Calculated properties

- rhombohedral Y5P [R-3m, rhombohedral]: PBEsol (remark: without LO-TO splitting) highest zone-center phonon 326 cm⁻¹
- monoclinic Ta2Nb3Te4 [Cm, monoclinic]: r²SCAN (remark: doubtful: it relaxed to a cell whose proportions differ from the given one's by over 8%) density of states within about 0.2 eV of the Fermi level 0.332 states/eV per atom
- orthorhombic ordered Sn0.5Ge0.5Se0.25Te0.75 [Cmmm, orthorhombic]: PET-OMAD-S (machine-learned potential) (remark: without LO-TO splitting) highest zone-center phonon 152 cm⁻¹
- monoclinic BeAg2SnTe4 [C2, monoclinic]: r²SCAN density 5.847 g/cm³, mean distance to the nearest neighbour 2.584 Å
- trigonal ordered CaI1.5Br0.5 [P-3m1, trigonal]: r²SCAN formation energy -1.77 eV per atom
- cupric molybdate-III, +1% biaxial strain in the (001) plane: r²SCAN volume 11.2 Å³ per atom; vs measured: unstrained CuMoO4 (P-1): volume = 11.13 Å³/atom (diffraction)
- K2Au4AsP [P1]: r²SCAN electron effective mass 0.40 electron masses
- kawazulite (Bi2Te2Se), +0.75% uniaxial strain along [1-100]: HSE06+D3 calculated band gap 0.61 eV; vs measured: unstrained Bi2Te2Se (kawazulite, rhombohedral tetradymite-type, R-3m): band gap = 0.3 eV (single crystal, 295 K, infrared reflectance with Kramers-Kronig analysis)